DFT results

r²SCAN predicts that LiScFe2O4 [P4/mmm] has a magnetic moment per atom of 0.84 μ_B/atom.

WC gives TiNbO4 [I-4m2] (ε_[110] = -1.6%, uniaxial) a magnetic moment per atom of 0.09 μ_B/atom.

GGA-PBEsol gives TaNbMo2Ir4Si4 [Pm] (-1.6% biaxial strain parallel to (001)) a magnetic moment per atom of 0.03 μ_B/atom.

LDA gives MnC2O6 [P21/c] (in the ferromagnetic phase) a magnetic moment per atom of 0.33 μ_B/atom.

r²SCAN gives monoclinic MnSb2S4 (+0.75% biaxial strain parallel to (001)) a magnetic moment per atom of 0.71 μ_B/atom.

RPBE+D3 gives CdCuO2 [P3m1] (+0.8% uniaxial strain along [0001]) a magnetic moment per atom of 0.17 μ_B/atom.

GGA-PBE predicts that CoPtCu2 [Cmmm] has a magnetic moment per atom of 0.51 μ_B/atom.

GGA-PBE gives Fe3Sn [Fm-3m] a magnetic moment per atom of 1.65 μ_B/atom. When Fe3Sn (P63/mmc) is measured, the saturation moment per atom is 1.7 μB (single crystal, 2 K, SQUID magnetometry).

HSE gives HfNbTi2O8 [Cmm2] (+1.5% shear, axes [100] and [001]) a magnetic moment per atom of 0.08 μ_B/atom.

GGA-PBEsol gives LaNi2 [Fd-3m] (at the lattice parameters of ZrNi2) a magnetic moment per atom of 0.00 μ_B/atom.

GGA-PBE predicts that Mn2Fe3Pt4Ni3 [Amm2] has a magnetic moment per atom of 1.59 μ_B/atom.

vdW-DF-cx predicts that CrVTe4 [P2/m] (+5.4% shear, axes [010] and [001]) has a magnetic moment per atom of 0.61 μ_B/atom.

GGA-PBE gives NiSi [Cmmm] (on the lattice of TiSi) a magnetic moment per atom of 0.00 μ_B/atom.

GGA-PBE gives tetragonal CuMnAs [P4/nmm] (+3% biaxial strain parallel to (001)) a magnetic moment per atom of 0.00 μ_B/atom.

GGA-PBEsol gives CePd2Ga2 [P4/nmm] a magnetic moment per atom of 0.14 μ_B/atom.

PBE+U gives AgFeTi2F11 [C2/m] a magnetic moment per atom of 0.27 μ_B/atom.

LAK predicts that ScBi2FeO6 [R3] (+1.5% biaxial strain in the (0001) plane) (remark: not the ground state) has a magnetic moment per atom of 0.50 μ_B/atom.

GGA-PBE predicts that Cr2RuB2 [Cmcm] has a magnetic moment per atom of 0.10 μ_B/atom.

optB88-vdW predicts that Fe4CoPt2Ni [Cm] (-0.75% biaxial strain parallel to (001)) has a magnetic moment per atom of 1.66 μ_B/atom.

GGA-PBE predicts that WMoMnB2 [Cmmm] has a magnetic moment per atom of 0.40 μ_B/atom.

LDA gives a freestanding sheet of HfVSSe3 a magnetic moment per atom of 0.18 μ_B/atom.

GGA-PBEsol predicts that MnP-type FeP [Pnma] (-3% biaxial strain parallel to (010)) has a magnetic moment per atom of 0.00 μ_B/atom.

rev-vdW-DF2 gives FeCl2 [R-3m] (+1.5% biaxial strain in the (0001) plane) a magnetic moment per atom of 1.33 μ_B/atom. In the lab, unstrained FeCl2 (R-3m) shows a saturation moment per atom of 1.467 μB (single crystal, in a saturating field, 4.2 K, saturation magnetisation above the metamagnetic transition).

PBE+D3(BJ) gives HfZrVTe6 [P3m1] a magnetic moment per atom of 0.14 μ_B/atom.

AM05 predicts that MnCoNi2 [Pmmm] (-2.4% uniaxial strain along [100]) has a magnetic moment per atom of 0.00 μ_B/atom.

r²SCAN gives FeCoNi2 [Pmmm] (-3% biaxial strain parallel to (001)) a magnetic moment per atom of 1.49 μ_B/atom.

r²SCAN predicts that CdCoTa2O7 [Ima2] has a magnetic moment per atom of 0.00 μ_B/atom.

GGA-PBEsol predicts that tetragonal perovskite PbVO3 (AFM, alternating (001) planes) has a magnetic moment per atom of 0.00 μ_B/atom.

GGA-PBE gives Ba3TaTi2O9 [P4/mmm] (ε_[110] = +1%, uniaxial) (remark: doubtful) a magnetic moment per atom of 0.04 μ_B/atom.

WC predicts that FeWN2 [P-6m2] has a magnetic moment per atom of 0.00 μ_B/atom.

GGA-PBE gives Fe13Sn3 [Pm-3m] (at p = 5 GPa) a magnetic moment per atom of 1.69 μ_B/atom.

mBJ predicts that double perovskite Ba2NiWO6 has a magnetic moment per atom of 0.20 μ_B/atom.